hexagonal cadmium(II) telluride, biaxial ε_∥ = +1.5%, (11-20) plane
functional: DFT-r2SCAN
volume: 35.8 Å³ per atom
lab value: unstrained CdTe (F-43m): volume 34.01 Å³/atom (diffraction)

L10 VPt, +1% [001] uniaxial strain
functional: DFT-r2SCAN
volume: 14.1 Å³ per atom
lab value: unstrained VPt (P4/mmm): volume 14.08 Å³/atom (diffraction)

MgTiGa2 (P4/mmm)
functional: DFT-PBEsol
volume: 15.9 Å³ per atom

Ta2W5 (No. 139)
functional: DFT-HSE06
volume: 16.3 Å³ per atom

dibarium germanate (No. 62)
functional: r2SCAN+rVV10
volume: 16.6 Å³ per atom

Sc2GaN3 (I4/mmm)
functional: MACE-MPA-0+D3(BJ) (machine-learned potential)
volume: 10.8 Å³ per atom

CsBe2Cl5 (C2)
functional: PET-OMat-S (machine-learned potential)
volume: 27.5 Å³ per atom

LiAgHgSiSe3Te (No. 1)
functional: DFT-r2SCAN
volume: 26.3 Å³ per atom

PS2 (No. 12)
functional: DFT (LDA)
volume: 17.5 Å³ per atom

beta-LiAl (Fd-3m), +2.25% biaxial strain in the (110) plane
functional: rev-vdW-DF2
volume: 16.7 Å³ per atom

LaLuS2 (No. 123)
functional: MACE-MPA-0 (machine-learned potential)
volume: 22.8 Å³ per atom

Cd4Zn2SeS3Te2 (C2), -1.5% biaxial strain in the (001) plane
functional: DFT-r2SCAN
volume: 26.5 Å³ per atom

6H-zinc(II) sulfide, P = 1.5 GPa
functional: DFT (LDA)
volume: 18.4 Å³ per atom
lab value: ZnS (8-layer polytype, P63mc) at ambient pressure: volume 19.71 Å³/atom (diffraction)

InAlB2N4 (No. 6)
functional: PET-MAD-S 1.6 (machine-learned potential)
volume: 9.0 Å³ per atom

NbIrGa (No. 189)
functional: MS2
volume: 15.2 Å³ per atom

Ca2In2I3Cl3 (No. 8)
functional: DFT-PBEsol
volume: 32.6 Å³ per atom